First-principles data

ordered Ga0.4Al0.6P0.8As0.2 [Imm2, No. 44], at a pressure of 4 GPa
functional: HSE06
lattice constant a: 3.844 Å
lattice constant b: 3.845 Å
lattice constant c: 27.16 Å
density: 3.468 g/cm³
mean distance to the nearest neighbour: 2.347 Å
shortest distance from P to its first shell of neighbours: 2.340 Å

Ca4NAsTe [Cmcm, No. 63]
functional: LDA
volume: 23.4 Å³/atom

InGa2Al3As6 [P3m1]
functional: HSE06
lowest optical phonon at the zone centre (negative if imaginary): 36.23 cm⁻¹

NaAsSe2 [R3m, No. 160]
functional: HSE06
calculated band gap: 1.04 eV
experiment: NaAsSe2 (gamma, monoclinic Pc): band gap 1.87 eV (powder, 300 K, diffuse reflectance)

In3Pd3Pt3Sc2Zr [Imm2, No. 44], (100) in-plane biaxial strain of +1%
functional: PBEsol
density of states within about 0.4 eV of the Fermi level: 0.519 states/eV per atom
energy relative to the unstrained cell: 2.430 meV/atom
mean in-plane stress, positive in tension: 2.185 GPa

TiAgZn2 [Fm-3m]
functional: PBEsol
energy of formation: -0.11 eV/atom

ordered Sc0.5In0.25Al0.25N [P2/m, No. 10]
functional: PBEsol
bulk modulus: 212 GPa

NbTaBa3O8 [R3m, No. 160]
functional: PBEsol
energy of formation: -2.99 eV/atom

ordered SnSe0.8Te0.2 [R-3m, No. 166]
functional: r2SCAN
remark: without LO-TO splitting
top optical phonon: 151 cm-1

Rb2LiYCl6 [Fm-3m]
functional: SevenNet-l3i5 (machine-learned potential)
volume: 28.8 Å³/atom

IrNiSb [P4/nmm]
functional: PET-OMat-S (machine-learned potential)
energy of formation: 0.04 eV/atom

AgCuHgSnS4 [I-4]
functional: r2SCAN
volume: 22.9 Å³/atom